First-principles data

CsWO2F3 (Imma) | r²SCAN | ρ: 5.19 g/cm^3 | E$_{compound}$ − E$_{competing}$ phases: -25 meV atom⁻¹ | cohesive energy E$_c$: 5.24 eV atom⁻¹
KPtSi (Pnma), wavelength: 633, thickness: 10 | PBEsol, from the optical spectrum | plasma frequency of the conduction electrons: 3.12 eV
rock-salt lutetium monosulfide (#225) | r²SCAN | formation enthalpy: -2.07 eV atom⁻¹ [expt.: formation enthalpy -416.6 kJ/mol (powder, 298 K, Knudsen effusion mass spectrometry with Gibbs-Duhem integration)]
BaClCu (#129) | HSE06 | calculated bandgap energy: 1.24 eV
AlPt$_7$ (#123) | PBEsol | electrical resistivity of a square nanowire 8 nm wide at 300 K: 31.4 μΩ·cm
CaZn2Al2 (I4/mmm), wavelength: 633, thickness: 10 | PBEsol | minimum plasma energy over polarizations: 6.01 eV | middle principal plasma frequency normalised by the highest: 1 | optical reflectivity at a wavelength of 633 nm: 59 % | LSPR quality factor −ε′/ε″ (λ = 633 nm): 0.03 | CIELAB L*: 83 | redness (a*): -5
ordered Mg$_{0.75}$Hg$_{0.25}$ (#194) | r²SCAN | formation enthalpy: -0.16 eV atom⁻¹ [expt.: Mg3Hg (phase not stated): formation enthalpy -84.5 kJ/mol (298 K, Knudsen effusion mass spectrometry)]
vanadium pentoxide (#53) | r²SCAN+rVV10 | pressure coefficient of the mean refractive index: 37.34 10⁻³ per GPa | highest photoelastic stress coefficient: 26.13 per TPa | largest longitudinal-mode acousto-optic figure of merit: 130.6 10⁻¹⁵ s³/kg | Brillouin figure (n⁷p²/ρv)_max: 2447 10⁻⁹ m² s/kg
AcC2 (I4/mmm) | r²SCAN | ρ: 7.30 g/cm^3 | cohesive energy E$_c$: 6.51 eV atom⁻¹ | D(E$_F$): 0.32 per eV per atom
HgNa$_4$SbTl (#160) | anisotropic Eliashberg theory in PBEsol | superconducting transition temperature from anisotropic Eliashberg theory: 0.9 K
AgIn$_2$Na$_2$Pd$_3$ (#115) | r²SCAN | mean atomic volume: 17.7 A^3/atom
MoO$_6$Pb$_2$Zn (#160) | r²SCAN | formation enthalpy: -1.68 eV atom⁻¹